DFT results

| compound | symmetry | case | theory | remark | atomic volume [Å^3/atom] | lab value |
|---|---|---|---|---|---|---|
| Hf2Zr3Se10 | C2/m | -0.75% uniaxial strain along [010] | PET-OMAD-S (machine-learned potential) | - | 21 | - |
| SnMoTe4 | P3m1 | - | r²SCAN+rVV10 | - | 29 | - |
| B2 NiAl | Pm-3m | at 5 GPa | EAM (force field) | - | 11 | NiAl (Pm-3m) at ambient pressure: volume 11.96 Å³/atom (diffraction) |
| CsCl-type CaTe | - | - | DFT-PBE | - | 30 | CaTe (Fm-3m): volume 31.93 Å³/atom (diffraction) |
| SnGeO4 | Cmmm | +2.4% uniaxial strain along [010] | DFT-PBEsol | - | 11 | - |
| FePtNi | P3m1 | - | optB86b-vdW | - | 13 | - |
| Eu2SiS4 | P21/m | - | PBE+U | - | 25 | volume 23.93 Å³/atom (100 K, diffraction) |
| Ag3VO4 | P-1 | +1% biaxial strain in the (001) plane | DFT-r2SCAN | - | 15 | unstrained Ag3VO4 (C2/c): volume 14.55 Å³/atom (153 K, diffraction) |
| Tm2Co2Hg | P4/mbm | - | DFT-PBE | - | 19 | - |
| Ti4CN3 | Pm-3m | - | PET-MAD-S 1.6 (machine-learned potential) | - | 10 | - |
| VBr3 | R-3 | - | rev-vdW-DF2 | - | 26 | - |
| NiCu7In4 | P-3m1 | at 16 GPa | PET-OMat-S (machine-learned potential) | - | 13 | - |
| Co3Pd5Ni2 | P3m1 | +1.5% uniaxial strain along [11-20] | EAM (force field) | - | 13 | - |
| Ni6GaSi2 | P-62m | - | PW91 | - | 11 | - |
| AlGaSe3 | R32 | - | MACE-MPA-0 (machine-learned potential) | - | 22 | - |
| BaSrSb4O12 | P2/m | - | PBE+D3 | - | 16 | - |
| Sb2Te3 | R-3m | -1.5% biaxial strain in the (0001) plane | r²SCAN+rVV10 | - | 33 | unstrained Sb2Te3 (R-3m): volume 31.97 Å³/atom (302 K, diffraction) |
| Si5GeN8 | Cc | +2% biaxial strain in the (001) plane | CHGNet 0.3.0 (machine-learned potential) | - | 11 | - |
| hexagonal ZnSe | - | - | Stillinger-Weber (force field) | - | 23 | volume 22.39 Å³/atom (diffraction) |
| Bi2Te3 | R-3m | - | PBE+D3(BJ) | - | 34 | volume 33.87 Å³/atom (diffraction) |
| Ta3NbV2N6 | P321 | -0.8% biaxial strain in the (0001) plane | PET-OMat-S (machine-learned potential) | - | 11 | - |
| Y3Ti3Al2C2 | P4mm | - | PET-MAD-S 1.6 (machine-learned potential) | - | 19 | - |
| MoCoAl | P31m | - | DFT-PBE | - | 14 | - |
| LaYAlScO6 | R3 | - | PW91 | - | 14 | - |
| SnGe4S3Te2 | R3m | -1.5% uniaxial strain along [1-100] | rev-vdW-DF2 | - | 24 | - |
| Nb4AsP3 | C2 | -3% biaxial strain in the (001) plane | DFT (LDA) | - | 15 | - |
| Ca2MnNbO6 | P21/c | - | PBE+U | - | 12 | - |
| ErTlSe2 | R-3m | - | PET-OMat-S (machine-learned potential) | - | 29 | - |
| Rb | Im-3m | +1% uniaxial strain along [001] | PET-OMAD-S (machine-learned potential) | - | 84 | unstrained Rb (Im-3m): volume 88.56 Å³/atom (90 K, diffraction) |
| TiNb3Co4 | P4/mmm | +1% biaxial strain in the (001) plane | MACE-MPA-0 (machine-learned potential) | doubtful: it relaxed to a cell whose proportions differ from the given one's by over 8% | 14 | - |
| In4Te2SeS | P3m1 | P3m1 order with 12% unlike pairs | MACE-MPA-0+D3(BJ) (machine-learned potential) | - | 32 | - |
| PdCd3 | Pm-3m | - | DFT (LDA) | - | 17 | - |